DFT results

Task: estimate the DFT (PBEsol) result for InGaMgO4 (space group R3m, rhombohedral).
Answer: static dielectric constant 9.9

Task: estimate the HSE06 hybrid DFT result for an isolated sheet of Sb2Se3 (both in-plane lattice constants changed by -2%).
Answer: E_vac − E_VBM 5.48 eV

Task: estimate the HSE06@PBE result for Cs4NaLiSb2Cl12 (space group I4/mmm, tetragonal).
Answer: calculated Eg^dir 1.801 eV

Q: What does PW91 give for CdSe (space group Fm-3m, cubic)?
A: The volume per atom is 23.5 Å^3/atom.
Experimentally, CdSe (P63mc) has a volume of 28.05 Å³/atom (diffraction).

Q: What does DFT (PBE) give for Ti2MnFe (space group P4/mmm, tetragonal) ((001) biaxial strain, ε = +0.75%)?
A: The lowest ω_opt(Γ) (< 0 if imaginary) is 156.2 cm-1.

Q: What does PBE+D4 give for InGaAs2 (space group R-3m, rhombohedral) ((0001) biaxial strain, ε = +1.6%)?
A: The near-Fermi-level density of states (DOS, window half-width ≈ 0.2 eV) is 0.528 states/eV per atom, the average vF is 7.942 10⁵ m/s, the strain energy Es is 2.273 meV atom⁻¹ and the mean biaxial stress (tension positive) is 1.260 GPa.

Q: What does r2SCAN meta-GGA give for YSc4AlN6 (space group Cm, monoclinic)?
A: The calculated band gap Eg is 0.64 eV.

Task: estimate the HSE03 result for NaCl-type LiF.
Answer: calculated band gap Eg 11.95 eV
Measurements on it find a band gap of 13.6 eV (NaCl structure).

Task: estimate the PET-MAD-S 1.6 (machine-learned potential) result for Sc4InN5 (space group Immm, orthorhombic) ((010) biaxial strain, ε = +0.8%).
Answer: strain energy Es 1.836 meV atom⁻¹ and mean biaxial stress (tension positive) 3.101 GPa

Task: estimate the r2SCAN meta-GGA result for In2Al3SbAs4 (space group Cm).
Answer: heat of formation -0.45 eV/atom

Q: What does DFT (PBE) give for BaPbSn2O6 (space group P4/mmm) (+1.6% biaxial strain in the (001) plane) (remark: doubtful)?
A: The harmonic mean of the directional hole effective masses is 1.242 mₑ and the strain energy Es is 5.808 meV atom⁻¹.

Task: estimate the r2SCAN meta-GGA result for Ti2PtPdSi4 (space group Pm, monoclinic).
Answer: volume per atom 14.7 Å^3/atom